Computed values

NaEr(SO4)2 (P21/m) by r²SCAN0 => volume 12.3 Å³/atom; vs measured: volume = 12.70 Å³/atom (diffraction)
Rb2AgIrF6 (Fm-3m) by GGA-PBEsol => volume 16.5 Å³/atom